First-principles data

When Pd substituting for Pt in Mg4IrPtAl2 (space group P-6m2) (1 in 4) is calculated with HSE06 hybrid DFT, the electronic density of states near the Fermi level (within about 0.4 eV) is 0.398 states/eV per atom.
We ran optB88-vdW on a two-dimensional (2D) nanosheet of nickel(IV) oxide and found that its conduction band minimum below the vacuum level is 7.32 eV.
We ran DFT (PBEsol) on Cl substituting for Se in YAgOSe (space group R-3m) (1 in 8) (remark: doubtful: the moment doesn't fit the electron count, so bands are partly filled on this k-mesh) and found that its net spin magnetic moment per cell is 0.554 μ_B and its maximum site-projected spin moment is 0.036 μ_B.
We ran DFT (PBEsol) on a Hf_Ga center (site 1 of 2) in epsilon-gallium monoselenide (1 out of 16) and found that its calculated widest DOS gap near the Fermi level EF is 0.750 eV and its calculated ε(lowest unoccupied) − ε(highest occupied) is 0.000 eV. When undoped GaSe (P-6m2) is measured, the band gap is 2.0 eV (300 K).
We ran DFT (PBEsol) on Mg3CdPt6Si2 (space group R3m) (remark: doubtful: the average over energy may be far from the value at the Fermi level itself, and can even change the other way) and found that its electronic density of states near the Fermi level (within about 0.4 eV) is 0.262 states/eV per atom.
We ran r²SCAN+D3(BJ)-ATM+SOC on an As_P center (next to 4 In) in In4AlP4Sb (space group I-4m2) (1 out of 12) (remark: doubtful: it includes the strain energy of another functional's geometry) and found that its substitution energy E_sub is -0.02 eV.
When Na2MoF6 (space group P-31m) is calculated with TM, the electronic density of states near the Fermi level (within about 0.4 eV) is 0.461 states/eV per atom, the spin polarization near the Fermi level is 100 % and the maximum site-projected spin moment is 1.706 μ_B.
When a slab cut parallel to the (100) plane of NbMo2Al8 (~14 Å thick, indexed on the ordered crystal's axes, outermost Al replaced by Cu) is calculated with HISS, the calculated VBM–CBM gap is 0.00 eV.
We ran r2SCAN meta-GGA on an In_Zn center in chalcopyrite zinc silicon diarsenide (1 out of 8) and found that its lattice parameter a is 5.648 Å, its lattice parameter c is 10.96 Å, its doped-site bond distance d_avg, averaged over the 4 nearest neighbours is 2.619 Å and its per-atom volume change ΔV/V0 is 1.814 %.
We ran DFT-LDA on the (100) Ag2CuSnSe4 surface (space group I-42m) (8.5 Å thick) and found that its work function Φ is 5.14 eV.
When the (110) ScRhCoIn surface (space group F-43m) (4.4 Å thick) is calculated with r²SCAN+rVV10, the surface formation energy is 1.81 J m-2.
We ran HSE12s+SOC on LaRhSi2 (space group Cmcm) and found that its calculated VBM–CBM gap is 0.00 eV. In experiments on it, the band gap is 0 eV (oC16 (CeNiSi2 type), a metal, no gap).